First-principles data

1. Li4PCl (R-3m), (11-20) surface, 10.5 Å film: PBEsol EA 2.85 eV
2. Ni3AgCu2Sn2 (No. 65): PBE electronic DOS in a window of about ±0.4 eV centered on the Fermi energy 0.529 states/eV per atom
3. AlBNP (No. 156): PBEsol (remark: doubtful: it includes the strain energy of another functional's geometry) E_form -0.82 eV atom⁻¹
4. pyrolusite (MnO2), (100) surface, 11.1 Å thick: PBE (remark: not the ground state) electron work function 6.87 eV; vs expt.: MnO2 (β, P42/mnm): work function 5.38 eV (pyrolytic, high vacuum after heat treatment)
5. YScNb2O8 (No. 3): r2SCAN mh* (harmonic average over directions) 1.849 m_e
6. CuZnAl4 (I422), Cd substituting for Cu, 1 in 4: PBE electronic DOS in a window of about ±0.4 eV centered on the Fermi energy 0.282 states/eV per atom
7. CaPdBr6 (No. 148), Pt_Pd, 1 in every 4 substituted: HSE06 theoretical largest gap near EF 1.614 eV, theoretical HOMO-LUMO gap 1.614 eV
8. In2Ga2P3As (R3m), neutral P-on-Ga antisite (site 1 of 2), 32-atom cell: r2SCAN mean outward relaxation of the nearest neighbours around the defect -0.028 Å, largest displacement magnitude among host-lattice atoms 0.151 Å
9. CaGa2, thin film exposing the (10-10) face, t ≈ 8 Å, outermost Ga atoms replaced with Sn: PBEsol+D3(BJ) (remark: doubtful) electronic DOS in a window of about ±0.2 eV centered on the Fermi energy 0.512 states/eV per atom
10. Al3GaSbAs3 (No. 160): PBEsol estimated Vickers hardness (empirical correlation) 5.554 GPa, longitudinal sound velocity vl (polycrystalline) 5.211 km s⁻¹, transverse elastic wave velocity in the polycrystal 2.947 km s⁻¹, Debye temperature from elastic wave velocities 336.6 K
11. Ti2NbAl9 (C2/m), neutral Nb-on-Ti antisite, 36-atom cell, from the pure elements: PET-OMat-S (machine-learned potential) formation energy -0.09 eV
12. Ta2O5(010) surface (No. 59), 19.7 Å thick: MACE-MPA-0 (machine-learned potential) (remark: doubtful) γ_surf 0.69 J m-2
13. ordered Si0.75Ge0.25(010) surface (No. 44), hydrogen-terminated film, 6.4 Å thick: HSE06@PBE theoretical minimum direct band gap 1.765 eV
14. orthorhombic GeS (Pnma), sheet, 1 layer: r2SCAN EA 3.24 eV; vs expt.: GeS (Pnma): electron affinity 4.11 eV (photoemission ionisation energy minus band gap)
15. GeSi3C3Sn (No. 156), neutral Sn_Ge, periodic cell with 32 atoms: LDA electronic DOS in a window of about ±0.4 eV centered on the Fermi energy 0.151 states/eV per atom
16. ordered TiSe1.5Te0.5 (No. 156): MACE-MPA-0 (machine-learned potential) (remark: doubtful: it includes the strain energy of another functional's geometry) E_form -0.90 eV atom⁻¹